PtSe [No. 131]
functional: PET-OMAD-S (machine-learned potential)
bulk modulus B0: 105 GPa

HfTeH2 [No. 107]
functional: GGA-PBEsol
mean atomic volume: 14.5 Å³ per atom

Ga2TeSe [No. 6]
functional: LDA
calculated energy band gap: 0.33 eV
experiment: GaTe0.5Se0.5 (alloy, monoclinic, C2/m): band gap 1.8 eV (nanostructure, photoluminescence)

CdInAlSe3Te [No. 1], ε = +3.6% along [100], all other strain components zero
functional: PET-OMat-S (machine-learned potential)
E_strained − E_unstrained: 4.664 meV per atom
uniaxial stress (+ tensile, − compressive): 1.355 GPa